First-principles data

Sn3ZnO4 (P4mm); vdW-DF-cx; ΔEf -1.4 eV per atom
trirutile Li2TiF6, uniaxial strain ∥ [100]: -1.5%, transverse dimensions constant; SevenNet-l3i5 (machine-learned potential); strain energy 0.644 meV atom⁻¹; uniaxial normal stress (compression negative) -1.237 GPa
Fe2PtPdNi8 (Pm), uniaxial strain ∥ [001]: -4.5%, transverse dimensions constant; EAM (force field); strain energy 21.43 meV atom⁻¹; uniaxial normal stress (compression negative) -14.10 GPa
CaPtGa (Pnma), uniaxial [100] strain of +2%; r²SCAN; volume per atom 20 Å^3/atom [experiment: unstrained CaPtGa (Pnma): volume = 20.14 Å³/atom (diffraction)]
Mn2Rh2SbIn3 (Pm), same cell size and shape as Mn2Rh2SbBi3; RPBE; N(E) within ~0.4 eV of EF 0.708 states/eV per atom; maximum site-projected spin moment 3.856 μ_B
Cr2Se3 (R-3), +2.25% uniaxial strain along [0001]; PBEsol; lattice parameter a 6.096 Å; unit cell dimension c 17.31 Å; mass per unit volume 6.095 g cm⁻³; average distance from each atom to its closest neighbor 2.488 Å; d_min(Se–first shell) 2.486 Å; maximum distance from Se to its first-shell neighbors 2.501 Å [experiment: unstrained Cr2Se3 (M (monoclinic, I2/m), C2/m): density = 5.8 g/cm³; unstrained Cr2Se3 (R-3): a = 6.25, c = 17.28 Å (diffraction)]
Pb2BiTaO6 (Amm2), +2.4% equibiaxial strain in (001); PBE; harmonic average of the effective mass of holes over crystal directions 0.626 m₀; strain energy 6.686 meV atom⁻¹; ⟨σ∥⟩ (tension positive) 2.494 GPa
ordered PbZr0.5Ti0.5O3 (I4mm), -0.75% equibiaxial strain in (001); PBEsol; strain energy 1.101 meV atom⁻¹; ⟨σ∥⟩ (tension positive) -1.637 GPa
KSnI2Br (Amm2), at 1.5 GPa; LAK; calculated Eg (direct) 0.265 eV
Mg2Co (P6_222); EAM (force field) (remark: doubtful: it relaxed to a cell whose proportions differ from the given one's by over 8%); K0 66 GPa
LaAgO2 (R-3m); PBEsol; lowest zone-center optical phonon frequency (negative if imaginary) 86.84 cm⁻¹; average ε∞ 4.923; directionally averaged long-wavelength refractive index 2.219; optical birefringence (extraordinary minus ordinary) -0.079
SnO2 (P4_2/nmc); PBE (remark: without LO-TO splitting); top zone-centre optical mode 685 cm⁻¹ [experiment: SnO2 (rutile, P42/mnm): highest zone-centre phonon = 776 cm⁻¹ (B2g Raman)]
PtNi3Ge2Si2 (Pm), -1.5% biaxial strain in the (001) plane, other dimensions held; PBE; average distance from each atom to its closest neighbor 2.335 Å; d_min(Si–first shell) 2.241 Å; maximum distance from Si to its first-shell neighbors 2.736 Å
KLaZr2O6 (I-42m); r²SCAN; harmonic average of the effective mass of holes over crystal directions 1.354 m₀
Zr3Ti5Si8 (Pmm2), at 2 GPa; PBE; volume per atom 16 Å^3/atom
TiZr2O6 (Immm), pressure: 4 GPa; PBEsol; volume per atom 10 Å^3/atom
WMo2O6 (P3m1); PBE0@PBE; calculated Eg (direct) 2.713 eV
W; r²SCAN; N(E) within ~0.2 eV of EF 0.428 states/eV per atom; average Fermi velocity 8.501 10⁵ m/s
RuAl2 (I4/mmm), +1% biaxial strain in the (001) plane, other dimensions held; mBJ; calculated VBM–CBM gap 0.0 eV [experiment: unstrained RuAl2 (Fddd): band gap = 0.3 eV (polycrystal, 95% dense, Arrhenius fit of resistivity above 500 K)]
CuBr (Pa-3), at 4 GPa; PBE; volume per atom 20 Å^3/atom [experiment: CuBr (F-43m) at ambient pressure: volume = 23.09 Å³/atom (diffraction)]
Ti4In2BO (P-3m1); r²SCAN; volume per atom 15 Å^3/atom
ordered Al0.5Ga1.5O3 (Cm), -1% equibiaxial strain in (010); PBE+D3(BJ); calculated Eg (direct) 2.873 eV [experiment: Al0.5Ga1.5O3 (alloy, monoclinic beta, C2/m): band gap = 5.15 eV (film, XPS energy loss onset)]
PbSnSbCl (R3m); HSE06 (remark: doubtful: the step to a band edge, which was taken from another method's bands, may not hold here); calculated VBM–CBM gap 0.0 eV
InAlO3 (R32); PBE (remark: doubtful); harmonic average of the effective mass of holes over crystal directions 1.855 m₀